First-principles data

stannite Cu2ZnSiTe4 (space group I-42m, no. 121)
functional: HSEsol
theoretical least direct gap: 1.18 eV
theoretical band gap with spin-orbit coupling: 0.85 eV
density: 5.84 g/cm³
energy above competing phases: -8 meV/atom
experiment: band gap = 1.47 eV (tetragonal), band gap = 1.47 eV (stannite, 300 K, direct), density = 5.77 g/cm³ (stannite, 300 K, X-ray)

HoPt (space group Pnma, no. 62)
functional: r2SCAN meta-GGA
volume: 21.5 Å³/atom

BaTh3As4 (space group R-3m, no. 166), (01-18) slab
functional: r2SCAN+rVV10
surface energy: 0.86 J/m2

cubic NiS2
functional: r2SCAN meta-GGA
largest atomic moment: 1.31 μB
magnetisation: 0.00 T
lead of parallel spins over the best other order: -90 meV per magnetic atom
experiment: ordered moment = 1.17 μB (for Ni, 4.2 K, neutron powder diffraction)

Sc4GeS3 (space group Cmmm, no. 65)
functional: r2SCAN meta-GGA
shear modulus: 65 GPa
Young's modulus: 159 GPa

Ba3CdO (space group I4/mcm, no. 140)
functional: r2SCAN+rVV10
largest atomic moment: 0.26 μB
magnetisation: 0.00 T
size of the spin polarisation at Fermi level: 0.00 %
lead of parallel spins over the best other order: -28 meV per magnetic atom

Sn5Se7 (space group C2/m, no. 12)
functional: r2SCAN meta-GGA
free path beyond which half of the heat is carried at 300 K by the Boltzmann equation in r2SCAN: 5.7 nm
share of the heat-carrying phonons' scattering that is by four-phonon collisions at 300 K by the Boltzmann equation in r2SCAN: 10.9 %

Tm4B3C4 (space group P-1), (11-1) surface
functional: r2SCAN meta-GGA
surface energy: 1.28 J/m2

LiCu5I6 (space group P3m1)
functional: r2SCAN+rVV10
lowest optical vibration at Γ: 8 cm⁻¹
highest vibration at Γ, without the longitudinal shift: 375 cm⁻¹

RbTlTiO3 (space group Pnma, no. 62)
functional: r2SCAN+rVV10
bulk modulus: 30 GPa

MnMoN2 (space group Pbcm, no. 57)
functional: r2SCAN meta-GGA
free path beyond which half of the heat is carried at 300 K by the Boltzmann equation in r2SCAN: 19.8 nm
share of the heat-carrying phonons' scattering that is by four-phonon collisions at 300 K by the Boltzmann equation in r2SCAN: 14.7 %
rise in the lattice thermal conductivity in r2SCAN at 300 K with one isotope of each element: 7.5 %

MgRu4Si3 (space group P4/mmm)
functional: r2SCAN meta-GGA
formation energy: -0.58 eV/atom

trirutile NiSb2O6
functional: Boltzmann equation in r2SCAN+U
remark: without scattering by spins
ratio of the best direction's lattice thermal conductivity to the worst's at 300 K by the Boltzmann equation in r2SCAN+U: 1.20
lattice thermal conductivity in its worst direction at 300 K by the Boltzmann equation in r2SCAN+U: 28.19 W/(m K)
mean lattice thermal conductivity in r2SCAN+U at 300 K: 30.04 W/(m K)

CuMnPO4 (space group Cmcm, no. 63)
functional: r2SCAN+U
density: 4.66 g/cm³
energy above competing phases: 44 meV/atom

orthorhombic CaZrO3 (space group Pnma, no. 62)
functional: G0W0@r2SCAN (with r2SCAN's spin-orbit coupling added)
theoretical least direct gap by G0W0 with spin-orbit coupling: 6.26 eV
theoretical excess of the least direct gap over the band gap by G0W0 with spin-orbit coupling: 0.00 eV

MgAu2 (space group Pnma, no. 62)
functional: r2SCAN+rVV10
theoretical band gap: 0.00 eV

InTaS2 (space group P-6m2, no. 187)
functional: r2SCAN meta-GGA
formation energy: -1.01 eV/atom

CaV2(AsO4)2F2 (space group C2)
functional: r2SCAN+U
net magnetic moment: 0.00 μB/atom

Fe2Pt3Al (space group P4/mmm)
functional: r2SCAN meta-GGA
theoretical band gap: 0.00 eV

Ca3Al2Ge3O12 garnet
functional: r2SCANh
electronic permittivity: 3.19
lowest optical vibration at Γ: 139 cm⁻¹
highest vibration at Γ, with the longitudinal shift: 860 cm⁻¹

ScPtAl (space group Pnma, no. 62)
functional: G0W0@r2SCAN
lifetime of electrons at 2 eV by G0W0: 5.2 fs
inelastic mean free path of electrons at 2 eV by G0W0: 0.9 nm
inelastic mean free path of electrons at 5 eV by G0W0: 0.3 nm
lifetime of holes at 2 eV by G0W0: 4.4 fs
inelastic mean free path of holes at 2 eV by G0W0: 2.3 nm

Sr2ZnO3 (space group C2/c)
functional: r2SCAN meta-GGA
formation energy: -2.53 eV/atom

Ti3TaC4 (space group Cmmm, no. 65)
functional: r2SCAN meta-GGA
formation energy: -0.96 eV/atom

NbW4 (space group R-3m, no. 166), (01-15) slab
functional: r2SCAN meta-GGA
surface energy: 3.30 J/m2